In2ScAl5N8 (Cm) by LDA -> harmonic average of the effective mass of holes over crystal directions 1.235 m_0
Ni₂Fe₃ (R3̄m, no. 166) by r2SCAN -> electronic DOS in a window of about ±0.2 eV centered on the Fermi energy 0.863 states/eV per atom, DOS spin polarization near EF -68.66 %, maximum spin magnetic moment on a single atom 2.915 μ_B [measured: Fe0.6Ni0.4 (alloy, Fm-3m): ordered moment 2.44 μB (polycrystal, for Fe, 298 K, disordered, neutron scattering)]
NbW3SSe7 (P3m1), at 1.5 GPa by LAK -> electronic DOS in a window of about ±0.4 eV centered on the Fermi energy 0.211 states/eV per atom
Sn₂Ag₅ (P1̄, no. 2), (010) plane strained biaxially by -1.6% by TM -> electronic DOS in a window of about ±0.2 eV centered on the Fermi energy 0.327 states/eV per atom
SnGeSc₄Se₈ (R3m, no. 160) by PBEsol -> electron band mass 0.81 m_0
Cr4Zn2CS (P-3m1) by PBEsol+SOC (remark: not the ground state) -> electronic DOS in a window of about ±0.2 eV centered on the Fermi energy 0.875 states/eV per atom, maximum spin magnetic moment on a single atom 0.680 μ_B, largest orbital moment magnitude on any atom 0.008 μ_B
Al₂Ru (I4/mmm, no. 139), uniaxially strained by +2% along [110], zero transverse strain by TASK -> calculated band-gap energy 0.00 eV [measured: unstrained Al2Ru (Fddd): band gap 0.3 eV (polycrystal, 95% dense, Arrhenius fit of resistivity above 500 K)]
Ta₂O₅ (tantalum(V) oxide) (Pbam, no. 55) by GLLB-SC -> calculated smallest direct gap 5.431 eV [measured: Ta2O5 (Amm2): band gap 4.0 eV (powder, diffuse reflectance)]
Ba4Sn2Bi5 (P2/m) by r2SCAN -> cell volume per atom 38.3 Å3/atom
C₂H₄N₂NiS₄ (P2₁/c, no. 14) by HISS -> calculated band-gap energy 3.80 eV
GaRh₂Fe (P4/mmm, no. 123) by PBEsol+DMFT -> largest long-lived d-shell local moment in the paramagnetic state 2.969 μ_B, largest unscreened (instantaneous) d-shell local moment 3.099 μ_B
Cr₄W₄Ta (I4/mmm, no. 139), (001) plane strained biaxially by -1% by PBEsol -> electronic DOS in a window of about ±0.2 eV centered on the Fermi energy 0.546 states/eV per atom, E_strain 4.449 meV atom⁻¹, half-trace of the in-plane stress tensor (compression negative) -5.244 GPa
RhThAs (F4̄3m, no. 216) by PBEsol -> minimum optical phonon frequency ω_min at the Γ point (imaginary modes negative) 117.5 cm⁻¹, optical birefringence (extraordinary minus ordinary) 0.000
FeRhPt4 (Amm2) by PBEsol+DMFT -> calculated band-gap energy 0.00 eV
GaNiPtTi (F4̄3m, no. 216) by PET-OMat-S (machine-learned potential) -> E_form -0.66 eV per atom
Rh₂CrCa (P4/mmm, no. 123) by r2SCAN -> bulk elastic modulus 115 GPa
SnZnAg₂STe₃ (Cm, no. 8) by HSE06 -> calculated smallest direct gap 0.437 eV
C9H9ClN2O2 (P-1), +0.8% biaxial strain in the (001) plane by r2SCAN+D3(BJ) (remark: doubtful) -> electron band mass 2.69 m_0
HfSc₂Ba₃O₉ (P3̄m1, no. 164) by MVS -> electronic DOS in a window of about ±0.4 eV centered on the Fermi energy 0.797 states/eV per atom
Pt₃Rh₂Fe (Cm, no. 8), constrained to the FeCo₂Pt₃ lattice by PBEsol -> magnetic moment 0.42 μB per atom
Ta2W3Pb (Cmmm) by BEEF-vdW -> electronic DOS in a window of about ±0.2 eV centered on the Fermi energy 0.636 states/eV per atom
CH3N3O2S (P-1), at 0.5 GPa by r2SCAN+D3(BJ) -> longest O bond length in the first coordination shell 1.438 Å, relative change in volume ΔV/V0 -3.432 %
Ti4Al3 (P6/mmm) by SevenNet-0 (machine-learned potential) -> E_form -0.35 eV per atom
In₃AlMo₂Sc (Cmmm, no. 65), Cmmm configuration, 25% heteroatomic pairs by r2SCAN -> calculated band-gap energy 0.00 eV